Calculated properties

At the PBEsol level, Cl replacing O (ClO) in CmO$_2$ (space group No. 225) (sublattice concentration 1/16) shows an a of 5.451 Å, an avg. dopant–NN distance (4 neighbors) of 2.517 Å and a relative change in mean atomic volume of 5.346 %. According to PBEsol, the VRuO$_3$ (010) surface (space group No. 2) (8.5 Å thick) (remark: doubtful) has a work function Φ of 4.41 eV. According to SOGGA, Mo replacing W (MoW) in WRh$_3$ (space group No. 194) (sublattice concentration 1/6) has a density of electronic states g(E) within roughly 0.4 eV on either side of the Fermi level of 0.723 states/eV per atom. At the optB86b-vdW level, NbNiGe (space group No. 139) shows a density of electronic states g(E) within roughly 0.2 eV on either side of the Fermi level of 0.709 states/eV per atom. At the r²SCAN+SOC level, Au substituting for V in VCo3 (space group Pm-3m) (1 in 8) shows a density of electronic states g(E) within roughly 0.4 eV on either side of the Fermi level of 1.036 states/eV per atom. At the HSEsol level, As replacing Si (AsSi) in Sc$_3$PdAl$_3$Si$_2$ (space group No. 157) (sublattice concentration 1/6) (remark: doubtful: the average over energy may be far from the value at the Fermi level itself, and can even change the other way) shows a density of electronic states g(E) within roughly 0.4 eV on either side of the Fermi level of 0.334 states/eV per atom. According to rVV10, Np$_2$Pd$_2$In (space group No. 127) (remark: not the ground state; doubtful: the cells may be in different spin or electronic states, so their differences needn't come from the stated change) has a density of electronic states g(E) within roughly 0.4 eV on either side of the Fermi level of 2.055 states/eV per atom and an electron spin polarization in an energy window around E$_F$ of 68.87 %. According to PBEsol, the (10-10) surface of TiPdIn (space group P63/mmc) (16.0 Å film) has a γ$_{surf}$ of 1.82 J/m^2. According to r²SCAN+SOC, the YZr$_5$Zn$_6$ (001) surface (space group No. 71) (21.2 Å thick) has a work function Φ of 4.14 eV. According to vdW-DF3-opt2, Pd8Ga2Ge (space group Immm) has a density of electronic states g(E) within roughly 0.4 eV on either side of the Fermi level of 0.445 states/eV per atom. According to r²SCAN+SOC, a neutral H interstitial in In3Ga3PSb5 (space group Cm) (36-atom cell, from the pure elements) (remark: doubtful: the k-mesh, or the interpolation on it, may be too coarse) has an E$_f$ of 1.22 eV. At the vdW-DF-C09 level, the TiO$_2$-II (110) surface (7.0 Å thick) (remark: doubtful: it includes the strain energy of another functional's geometry) shows a γ$_{surf}$ of 1.31 J/m^2. In the lab, TiO2 (rutile, P42/mnm) shows a mean surface energy of 2.2 J/m² (anhydrous surface). According to LDA, Ni$_3$Co (space group No. 194) has a density of electronic states g(E) within roughly 0.4 eV on either side of the Fermi level of 1.477 states/eV per atom, an electron spin polarization in an energy window around E$_F$ of -69.09 % and a largest atomic spin magnetic moment of 1.658 μB. As measured, Ni3Co (alloy, Fm-3m) has an ordered moment of 1.9 μB (for Co, neutron diffuse scattering). According to PBEsol, Rh replacing Nb (RhNb) in Cu$_3$Nb$_2$O$_8$ (space group No. 2) (sublattice concentration 1/4) (remark: not the ground state; doubtful: the moment doesn't fit the electron count, so bands are partly filled on this k-mesh) has a density of electronic states g(E) within roughly 0.4 eV on either side of the Fermi level of 0.421 states/eV per atom, an electron spin polarization in an energy window around E$_F$ of -6.49 %, a total spin moment per cell of 1.804 μB and a largest atomic spin magnetic moment of 0.520 μB. At the MS0 level, AgNCS (space group No. 11) shows a CBM effective mass of 0.59 m_e. According to PET-MAD-S 1.6 (machine-learned potential), the Ca$_2$Ir$_2$Al$_3$ (001) surface (space group No. 12) (12.8 Å thick) has a γ$_{surf}$ of 1.39 J/m^2.